Computed values

At the DFT-PBEsol level, In7Ba2Ge (space group P-4m2, No. 115) shows an intrinsic resistivity at 300 K of 34 μΩ·cm.
According to DFT (r2SCAN), SnZrDy (space group P4/nmm, No. 129) has an intrinsic resistivity at 300 K of 55 μΩ·cm.
According to DFT-PBEsol, CuZr3C (space group Cmcm, No. 63) has an intrinsic resistivity at 300 K of 40 μΩ·cm.
At the DFT (r2SCAN) level, rock-salt NbC shows an intrinsic resistivity at 300 K of 23 μΩ·cm. When it is measured, the resistivity is 35 μΩ cm (295 K, handbook value).
According to DFT (r2SCAN), Mg6Al7 (space group R-3m) has an intrinsic resistivity at 300 K of 10 μΩ·cm.
According to DFT (r2SCAN), Re2CaSi2 (space group Imma, No. 74) has an intrinsic resistivity at 300 K of 42 μΩ·cm.
At the DFT (r2SCAN) level, NiWB2 (space group Pnma, No. 62) shows an intrinsic resistivity at 300 K of 25 μΩ·cm.
At the DFT (r2SCAN) level, HfSc5N4 (space group C2/m, No. 12) shows an intrinsic resistivity at 300 K of 54 μΩ·cm.
At the DFT-PBEsol level, LaCdGa (space group C2/m) shows an intrinsic resistivity at 300 K of 65 μΩ·cm.
At the DFT-PBEsol level, Cu2BaGe (space group Pmmn, No. 59) shows an intrinsic resistivity at 300 K of 34 μΩ·cm.
According to DFT (r2SCAN), ScRuSi (space group Pnma) has an intrinsic resistivity at 300 K of 66 μΩ·cm.
At the DFT-PBEsol level, antiperovskite Sc3InN (space group Pm-3m) shows an intrinsic resistivity at 300 K of 19 μΩ·cm.
At the DFT (r2SCAN) level, Ti4ZnN3 (space group P6_3/mmc, No. 194) shows an intrinsic resistivity at 300 K of 67 μΩ·cm.
According to DFT (r2SCAN), Hf3InN (space group Cmcm) has an intrinsic resistivity at 300 K of 30 μΩ·cm.
According to DFT (r2SCAN), Ti6ON5 (space group C2/m) has an intrinsic resistivity at 300 K of 37 μΩ·cm.
According to DFT (r2SCAN), Nb2C (space group P-3m1, No. 164) has an intrinsic resistivity at 300 K of 23 μΩ·cm. When Nb2C (hcp, P63/mmc) is measured, the resistivity is 65 μΩ cm (298 K).